Calculated properties

When LaSi2NbO8 (I-4m2) is calculated with DFT (PBEsol), the elastic constant C$_{33}$ is 434.1 GPa, the elastic constant C$_{44}$ is 53.20 GPa, the VRH Poisson's ratio is 0.337, the polycrystalline longitudinal sound velocity is 7.471 km s⁻¹, the polycrystalline shear wave velocity is 3.702 km s⁻¹ and the Debye temperature Θ$_D$ from the average sound velocity is 543.3 K.
When the (11-20) surface of wurtzite AlP (P63mc) (3.9 Å film) is calculated with rSCAN, the EA is 3.74 eV.
When a neutral selenium vacancy (site 3 of 6) in HfTaSe$_3$Te (Pm, #6) (24-atom supercell, referenced to the pure elements) is calculated with r2SCAN+D3(BJ), the defect formation energy is 3.19 eV.
When a tin atom occupying a gallium lattice site (next to 4 Sb) in Ga$_3$AsSb$_2$ (P3m1, #156) (1-in-12 replacement) is calculated with DFT (r2SCAN) (remark: doubtful: it includes the strain energy of another functional's geometry), the substitution energy is 1.16 eV.
We ran DFT (PBEsol) on a tin atom occupying a germanium lattice site (4-fold site) in BaHfGe$_2$Cl (Cc, #9) (dopant: Sn, 12.5%) and found that its density of states N(E) averaged over approximately E$_F$ ± 0.4 eV is 0.429 states/eV per atom.
We ran BLYP on SnGeO$_4$ (Pmmm, #47) and found that its enthalpy of formation is -1.42 eV atom⁻¹.
We ran DFT (PBE) on ScInAl2O6 (R3) and found that its enthalpy of formation is -2.69 eV atom⁻¹.
When KNaTeO3 (P3) is calculated with DFT (PBEsol), the mass per unit volume is 3.800 g/cm³, the nearest-neighbor distance averaged over all atoms is 2.107 angstrom, the lattice constant a is 6.027 angstrom, the unit-cell edge length c is 6.605 angstrom, the mean K–neighbor distance (6 nearest neighbors) is 2.738 angstrom and the mean Na–neighbor distance (6 nearest neighbors) is 2.652 angstrom.
When Al$_3$PAs$_2$ (I$\bar{4}$m2, #119) is calculated with DFT (r2SCAN) (remark: doubtful: it includes the strain energy of another functional's geometry), the enthalpy of formation is -0.67 eV atom⁻¹.
We ran DFT (PBEsol) on Mn$_3$As$_2$ (manganese arsenide) (C2/m, #12) and found that its density of states N(E) averaged over approximately E$_F$ ± 0.2 eV is 0.869 states/eV per atom, its spin polarization near the Fermi level is -12.94 % and its largest local spin magnetic moment μ$_{spin}$ is 2.786 Bohr magnetons. Measurements on it find an ordered moment of 4.48 μB (for Mn, give or take 0.13, the largest of four Mn sites, at 3 K, by neutron diffraction, on a powder).
When Pb$_3$GeTeSe$_3$ (Cm, #8) is calculated with DFT (PBE), the volume per atom is 30.9 Å³/atom.
We ran LAK on WSiC2 (P3m1) and found that its density of states N(E) averaged over approximately E$_F$ ± 0.4 eV is 0.323 states/eV per atom.
We ran DFT (PBE) on a hafnium atom occupying a niobium lattice site (site 2 of 2) in ZrNb$_3$C$_4$ (zirconium niobium carbide) (R$\bar{3}$m, #166) (1-in-12 replacement) and found that its lattice constant a is 3.211 angstrom, its unit-cell edge length c is 31.54 angstrom, its doped-site bond distance d$_{avg}$, averaged over the 6 nearest neighbours is 2.281 angstrom and its atomic volume change ΔΩ/Ω$_0$ is 0.611 %.
When Mo substituting for Nb in TaNbO5 (Pm) (1 in 4) is calculated with DFT (PBE) (remark: doubtful: the moment doesn't fit the electron count, so bands are partly filled on this k-mesh), the total spin magnetic moment of the cell is 0.778 Bohr magnetons and the largest local spin magnetic moment μ$_{spin}$ is 0.347 Bohr magnetons.
We ran DFT (PBE) on HfZrSn$_2$O$_8$ (hafnium zirconium tin oxide) (I$\bar{4}$, #82) (remark: doubtful: the cell and its end members may not have kept one structure) and found that its mixing energy relative to Hf$_3$ZrO$_8$ and ZrSn$_3$O$_8$ in the I$\bar{4}$2m structure is -13.42 meV/atom.
When the (001) facet of Cu$_2$GaAlO$_4$ (copper gallium aluminum oxide) (Pnnm, #58) (5.8 Å slab) is calculated with DFT (PBE), the EA is 3.78 eV.
We ran PBE+D3(BJ) on the (0001) facet of alpha-quartz silica (16.3 Å slab) and found that its calculated minimum direct energy gap is 3.918 eV. Measurements on bulk SiO2 (P42/mnm) find an optical gap of 8.75 eV (single crystal, 290 K, optical absorption threshold).
We ran DFT (PBEsol) on the (110) facet of Ag-Cu-Al compound AgCu$_2$Al$_3$ (P2/m, #10) (7.1 Å slab) and found that its density of states N(E) averaged over approximately E$_F$ ± 0.2 eV is 0.266 states/eV per atom.
When neutral iridium on the rhodium site in RhIrO$_4$ (rhodium iridium oxide) (Cmmm, #65) (supercell size: 24 atoms) is calculated with DFT (PBE), the density of states N(E) averaged over approximately E$_F$ ± 0.4 eV is 0.511 states/eV per atom.
When TiWGe2Si2 (F222) is calculated with SevenNet-0 (machine-learned potential) (remark: without LO-TO splitting), the maximum zone-center phonon frequency (no LO-TO splitting) is 299 1/cm.
We ran DFT (r2SCAN) on ScGeBiTe$_4$ (R3m, #160) and found that its m$_e$* is 0.36 m_e.
When the Ru-Pt-Ag compound Ru$_2$PtAg (P3m1, #156) is calculated with rSCAN, the density of states N(E) averaged over approximately E$_F$ ± 0.4 eV is 0.678 states/eV per atom.
We ran DFT (r2SCAN) on the (110) facet of alpha-molybdenum disilicide (I4/mmm, #139) (11.3 Å slab) and found that its work function Φ is 4.11 eV. Experimentally, MoSi2 (I4/mmm) has a work function of 4.73 eV.
We ran DFT-LDA on an isolated sheet of Ga$_6$Te$_3$SeS$_2$ and found that its enthalpy of formation is -0.42 eV atom⁻¹.
When Sb₂SSeTe (R3m) is calculated with PBE+D3(BJ), the lattice constant a is 4.058 angstrom, the unit-cell edge length c is 28.21 angstrom, the mass per unit volume is 5.971 g/cm³, the nearest-neighbor distance averaged over all atoms is 2.856 angstrom and the average layer spacing d$_{avg}$ is 9.402 angstrom.
When GaAlPN (I2$_1$2$_1$2$_1$, #24) is calculated with WC, the mixing energy relative to GaAlP$_2$ and GaAlN$_2$ in the P$\bar{4}$m2 structure is 131.8 meV/atom.
When the (111) facet of L12-ordered CuAu$_3$ (6.9 Å slab) is calculated with DFT (PBEsol), the nearest-neighbor distance averaged over all atoms is 2.752 angstrom, the slab thickness between the outermost nuclei is 4.653 angstrom and the shortest interatomic distance d$_{min}$ is 2.717 angstrom.
When the (010) facet of CdZnO$_2$ (cadmium zinc oxide) (Cm, #8) (5.1 Å slab) is calculated with DFT-LDA, the EA is 4.95 eV.
When the (010) facet of Ca-Pd-Cd compound Ca$_2$PdCd (Amm2, #38) (8.3 Å slab) is calculated with revPBE, the work function Φ is 2.68 eV.
When WTiO$_4$ (tungsten titanium oxide) (Cmmm, #65) is calculated with DFT (PBEsol), the lattice constant a is 6.631 angstrom, the cell length b is 6.859 angstrom, the unit-cell edge length c is 2.841 angstrom, the mass per unit volume is 7.601 g/cm³, the nearest-neighbor distance averaged over all atoms is 1.971 angstrom and the shortest interatomic distance d$_{min}$ is 1.957 angstrom.
When TaNbN$_2$ (tantalum niobium nitride) (Pmm2, #25) is calculated with DFT-LDA, the density of states N(E) averaged over approximately E$_F$ ± 0.4 eV is 0.100 states/eV per atom, the shear modulus (VRH average) is 249.5 GPa and the isotropic Young's modulus in the Voigt–Reuss–Hill (VRH) scheme is 610.1 GPa.
We ran DFT (r2SCAN) on Si2GeP4 (P21/m) (remark: doubtful: it includes the strain energy of another functional's geometry) and found that its mixing energy relative to Si$_3$P$_4$ and Ge$_3$P$_4$ in the P63/m structure is 6.370 meV/atom.